Formula	Space group	System	Functional	Volume per atom [Å³ per atom]	measured
LaP2	Cc, monoclinic	-	r2SCAN meta-GGA	23.3	volume 22.77 Å³/atom (diffraction)
ε-Cu3Sb	-	-	r2SCAN meta-GGA	14.6	-
AgAsSe2	R-3m, rhombohedral	-	r2SCANh	21.4	volume 22.54 Å³/atom (diffraction)
Y16Al15SiO48	P-1	-	r2SCAN0	9.9	-
GaVMn2	Fm-3m, cubic	-	r2SCAN meta-GGA	13.9	volume 14.15 Å³/atom (diffraction)
W2Nb5	I4/mmm, tetragonal	-	r2SCAN meta-GGA	17.3	-
InNaSe2	R-3m, rhombohedral	-	HSE06 hybrid DFT	24.1	volume 23.79 Å³/atom (diffraction)
II-Nb2Ni4O9	-	-	r2SCAN meta-GGA	10.5	volume 10.57 Å³/atom (diffraction)
LaKSiO4	P2_1/c, monoclinic	NM calculation	r2SCAN meta-GGA	13.9	-
La3SbO7	Cmcm, orthorhombic	-	HSE06 hybrid DFT	15.0	-
GaBi7Ag8K8Cl40	P-1, triclinic	NM calculation	HSEsol	29.9	-
Cd4PdSr	Cmcm, orthorhombic	-	r2SCAN meta-GGA	24.1	-